DFT results

Formula; Space group; Case; expt.; Functional; Remark; Volume per atom [Å3/atom]
lithium hafnium molybdenum oxide (Li2HfMoO6); C2; under biaxial strain of -2.4% in the (010) plane; -; PET-OMAD-S (machine-learned potential); -; 11.6
Fe-Pt-Ni compound Fe2PtNi; P4mm; ε_[001] = +1%, uniaxial; -; MACE-MPA-0 (machine-learned potential); -; 12.9
tantalum zirconium titanium oxide (Ta2ZrTiO8); Pmm2; -; -; MACE-MPA-0 (machine-learned potential); -; 10.9
double perovskite OsCdBa2O6; -; at a pressure of 3 GPa; -; r²SCAN; -; 14.1
α-Bi; -; under biaxial strain of -1.5% in the (0001) plane; unstrained Bi (R-3m): volume 34.99 Å³/atom (4 K, diffraction); rSCAN; -; 36.6
tungsten molybdenum silicide (WMoSi4); Cmmm; under biaxial strain of +1.5% in the (100) plane; -; LDA; -; 13.4
silver aluminum oxide (AgAlO2); P4/mmm; -; AgAlO2 (P63/mmc): volume 11.09 Å³/atom (diffraction); r2SCAN+D3(BJ); -; 12.0
TiHfSiGe; Pmm2; -; -; GGA-PBE; -; 17.0
cubic PbZrO3; Pm-3m; -; PbZrO3 (Pbam): volume 14.27 Å³/atom (100 K, diffraction); SevenNet-0 (machine-learned potential); -; 14.9
BaSrZr2O6; Pmm2; -; -; LDA; -; 14.1
Cs3Mn2CrF12; Amm2; -; -; GGA-PBEsol; -; 17.1
Mg2GeSiN4; Pc; -1% uniaxial strain along [100]; -; LDA; -; 10.9
cesium sodium iron fluoride (Cs2NaFeF6); Fm-3m; under biaxial strain of -3% in the (001) plane; unstrained Cs2NaFeF6 (Fm-3m): volume 16.68 Å³/atom (diffraction); GGA-PBEsol; -; 16.0
Mg2ZnO3; C2/m; C2/m order with 50% unlike pairs; -; rigid-ion Morse (force field); -; 9.4
Ni-Cu compound NiCu2; I4/mmm; -; -; SevenNet-0 (machine-learned potential); -; 11.4
Mg3S2Se; P3m1; at 3 GPa; -; GGA-PBEsol; -; 22.6
L12 Ni3Fe; Pm-3m; -; volume 11.14 Å³/atom (diffraction); GGA-PBEsol; -; 10.6
KMgAs; P4/nmm; -1.5% biaxial strain in the (100) plane; -; PW91; -; 26.9
Pt3PdGeSi; Pmma; -; -; r²SCAN; -; 15.1
Zr3SiO8; P-43m; +1.2% uniaxial strain along [110]; -; r²SCAN; -; 10.7
high-temperature clinoenstatite (MgSiO3); -; ε_[010] = -1%, uniaxial; unstrained MgSiO3 (Pbca): volume 10.41 Å³/atom (diffraction); rigid-ion Morse (force field); -; 11.0
HfSiO4; C2221; -; HfSiO4 (I41/amd): volume 10.73 Å³/atom (diffraction); GGA-PBE; -; 21.4
CrSO6; I4/mmm; at 7.5 GPa; -; GGA-PBEsol; doubtful; 9.7
bismuth iron sulfide (BiFeS3); R3m; at a pressure of 8 GPa; -; SevenNet-0 (machine-learned potential); doubtful: it relaxed to a cell whose proportions differ from the given one's by over 8%; 17.6